Calculated properties

compound & symmetry & system & theory & remark & result & measured \\
\hline
InZnAsTe & R3m, No. 160 & - & TASK & - & electron effective mass m* 0.08 m0 & - \\
Au$_5$MgSr & I$\bar{4}$m2, No. 119 & - & DFT-PBEsol & - & bulk modulus B$_0$ 101 GPa & - \\
PdPtSe$_4$ & P2$_1$/c, No. 14 & +4.5% biaxial strain in the (001) plane & optB88-vdW & doubtful: it relaxed to a cell whose proportions differ from the given one's by over 8% & strain energy 18.32 meV/atom; mean biaxial stress (tension positive) 0.764 GPa & - \\
silicon disulfide & Pna2$_1$, No. 33 & +0.75% biaxial strain in the (001) plane & PET-OMAD-S (machine-learned potential) & without LO-TO splitting & highest phonon wavenumber at q = 0 (without LO–TO splitting) 559 cm⁻¹ & unstrained SiS2 (bulk chain structure of edge-sharing tetrahedra, Ibam): highest zone-centre phonon = 630 cm⁻¹ (Raman) \\
hcp iridium & P6$_3$/mmc, No. 194 & +3.6% biaxial strain in the (11-20) plane & MEAM (force field) & - & strain energy 80.90 meV/atom; mean biaxial stress (tension positive) 23.91 GPa & - \\
Ti2N & R-3m & on the lattice of Hf2N & DFT (LDA) & - & DOS near E$_F$ (about ±0.2 eV) 0.935 states/eV per atom; Fermi velocity averaged over the Fermi surface 2.685 10⁵ m/s & - \\
WSnSrO$_6$ & P312, No. 149 & - & DFT-r2SCAN & - & V/N 14.5 Å^3/atom & - \\
ordered Ga$_{0.5}$Al$_{0.5}$N & P4/mmm, No. 123 & -1% biaxial strain in the (100) plane & PBEsol+D3(BJ) & - & strain energy 3.632 meV/atom; mean biaxial stress (tension positive) -6.589 GPa & - \\
chalcopyrite silver gallium selenide & I$\bar{4}$2d, No. 122 & at 3 GPa & DFT-r2SCAN & - & V/N 23.7 Å^3/atom & AgGaSe2 (I-42d) at ambient pressure: volume = 24.42 Å³/atom (diffraction) \\
Zn$_2$NaKAs$_2$ & P$\bar{3}$m1, No. 164 & - & DFT-PBEsol & without LO-TO splitting & highest phonon wavenumber at q = 0 (without LO–TO splitting) 251 cm⁻¹ & - \\
CaCu2Si & P63/mmc & - & DFT (LDA) & - & ΔH$_f$ -0.35 eV/atom & - \\
YAuO2 & R-3m & - & DFT-PBEsol & - & electron effective mass m* 0.38 m0 & - \\